* monoclinic Ni3Sn2Bi2 (C2/m, #12), (001) in-plane biaxial strain of +3%: DFT-r2SCAN density of states within about 0.2 eV of the Fermi energy 0.464 states/eV per atom, elastic strain energy 13.74 meV/atom, mean in-plane stress (negative in compression) 3.728 GPa
* monoclinic HfGe4SiN8 (C2/m, #12): GLLB-SC electron effective mass 0.20 m_0
* Cs3YBr6 (Fm-3m), at 6 GPa: rSCAN (remark: doubtful) directionally averaged hole effective mass (harmonic mean) 0.892 m_0
* orthorhombic InAl2P3 (Cmc21, #36), (001) in-plane biaxial strain of -2.25%: DFT-PBE distance from aluminum to the furthest atom in its first coordination sphere 2.390 Å, strain perpendicular to the (001) plane 1.147 %
* AgPb4O4Cl, two-dimensional (2D) nanosheet, +1% in-plane biaxial strain: DFT-PBE IP 5.69 eV
* CsCl-type CoAl, constrained to the CoFe lattice: DFT-PBEsol mean nearest-neighbour distance 2.422 Å, average nearest-neighbor distance at the 8-coordinate Al site 2.422 Å
* Ba2TiSnO6 (P4/mmm), +3% uniaxial strain along [001]: PET-MAD-S 1.6 (machine-learned potential) elastic strain energy 8.629 meV/atom, uniaxial stress (+ tensile, − compressive) 6.538 GPa
* orthorhombic Mg5CdO6 (Cmmm, #65): DFT-PBEsol density ρ 4.497 g/cm^3, mean nearest-neighbour distance 2.104 Å, length of lattice vector a 4.347 Å, b 12.93 Å, unit-cell edge length c 4.336 Å, average nearest-neighbor distance at the 6-coordinate Cd site 2.210 Å
* orthorhombic TiSi (Cmmm, #65), (001) in-plane biaxial strain of -4.5%: optB88-vdW density of states within about 0.2 eV of the Fermi energy 0.526 states/eV per atom, elastic strain energy 35.13 meV/atom, mean in-plane stress (negative in compression) -8.832 GPa
* cuprite (Cu2O), under uniaxial strain of +3% in the [111] direction: rigid-ion Morse (force field) minimum optical phonon frequency ω_min at the Γ point (imaginary modes negative) -28.60 cm-1
* rhombohedral LaFeAl2O6 (R32, #155): DFT-r2SCAN (remark: not the ground state) total magnetic moment per atom 0.50 μ_B/atom
* monoclinic Li3Zn2SbO6 (C2/m, #12): DFT (LDA) length of lattice vector a 5.196 Å, b 8.956 Å, unit-cell edge length c 5.099 Å, density ρ 5.510 g/cm^3, mean nearest-neighbour distance 2.038 Å, conventional-cell β 110.2 °
* rutile MgF2 (P42/mnm): PBE+U theoretical energy band gap 7.03 eV [experimental value: optical gap 11.8 eV (single crystal, approximate one-photon absorption edge)]
* rhombohedral InAlMgO4 (R3m, #160): DFT-PBE density ρ 4.738 g/cm^3, mean nearest-neighbour distance 1.961 Å, length of lattice vector a 3.316 Å, unit-cell edge length c 25.41 Å, average nearest-neighbor distance at the 4-coordinate Mg site 1.987 Å
* MnP-type PtSi, (001) in-plane biaxial strain of -1.2%: DFT-r2SCAN density of states within about 0.2 eV of the Fermi energy 0.235 states/eV per atom, elastic strain energy 4.097 meV/atom, mean in-plane stress (negative in compression) -3.549 GPa
* monoclinic ordered AlP0.75As0.25 (Pm, #6): DFT-PBEsol (remark: doubtful) electron effective mass 0.32 m_0
* tetragonal Al2Ir (P4/mmm, #123): vdW-DF-C09 formation energy per atom -0.59 eV per atom
* CaLi5 (P6/mmm): DFT-PBE formation energy per atom 0.02 eV per atom
* Ga5AlN6 (Cm): DFT-PBE directionally averaged hole effective mass (harmonic mean) 0.434 m_0
* rhombohedral PtAgCu3 (R3m, #160), (11-20) plane strained biaxially by +3.6%, remaining dimensions unchanged: DFT-r2SCAN density of states within about 0.2 eV of the Fermi energy 0.326 states/eV per atom
* tetragonal FeCo3 (P4/mmm, #123): DFT-PBEsol formation energy per atom 0.04 eV per atom
* monoclinic Pb4Sn3Te7 (C2/m, #12), under uniaxial strain of +2% in the [100] direction: DFT-PBE distance from tellurium to the furthest atom in its first coordination sphere 3.337 Å, average transverse strain -0.255 %
* rhombohedral ordered Ta1.5Nb1.5Pb (R32, #155): WC (remark: doubtful: it includes the strain energy of another functional's geometry) formation energy per atom 0.15 eV per atom
* Al2TeSe (P-6m2): DFT (LDA) elastic constant C13 11.59 GPa, elastic constant C33 37.40 GPa, elastic constant C44 8.84 GPa, polycrystalline Poisson's ratio ν (Hill average) 0.260
* Ag5In3Sb4 (Pmm2): DFT-r2SCAN density of states within about 0.4 eV of the Fermi energy 0.353 states/eV per atom
* α-quartz GeO2 (P3121, #152): DFT-PBEsol minimum optical phonon frequency ω_min at the Γ point (imaginary modes negative) 118.3 cm-1, direction-averaged optical dielectric constant 3.176, long-wavelength refractive index n∞ averaged over polarisation directions 1.782, double refraction (ne − no) 0.033 [experimental value: refractive index 1.735 (quartz), size of the birefringence 0.04 (hexagonal); GeO2 (P42/mnm): electronic permittivity 4.1 (in the basal plane)]
* tetragonal perovskite BaTiO3: DFT-PBEsol density ρ 6.072 g/cm^3, mean nearest-neighbour distance 2.086 Å, length of lattice vector a 3.963 Å, unit-cell edge length c 4.062 Å [experimental value: density 6.04 g/cm³, a = 3.99, c = 4.03 Å (tetragonal perovskite, 298 K, diffraction)]
* cubic KNaGeF6 (F-43m, #216), (001) in-plane biaxial strain of -0.5%: PET-MAD-S 1.6+D3(BJ) (machine-learned potential) (remark: without LO-TO splitting) highest Γ-point phonon frequency 631 cm-1
* orthorhombic Ag2HfMoF12 (Cmmm, #65), pressurized to 3 GPa: rev-vdW-DF2 V/N 14.0 Å3/atom
* wurtzite CdSe (P63mc, #186): GW (G0W0 from PBE) theoretical energy band gap 1.13 eV [experimental value: band gap 1.74 eV (hexagonal)]
* HfO2 (P42/nmc), at 12 GPa: DFT-PBEsol V/N 10.4 Å3/atom [experimental value: HfO2 (P21/c) at ambient pressure: volume 11.53 Å³/atom (diffraction)]
* trigonal GeSi4C (P3m1, #156), (0001) in-plane biaxial strain of +1%: DFT-PBEsol length of lattice vector a 3.648 Å, unit-cell edge length c 9.012 Å, density ρ 3.150 g/cm^3, mean nearest-neighbour distance 2.143 Å, shortest Si–X distance (X in the first shell) 1.902 Å, distance from silicon to the furthest atom in its first coordination sphere 2.381 Å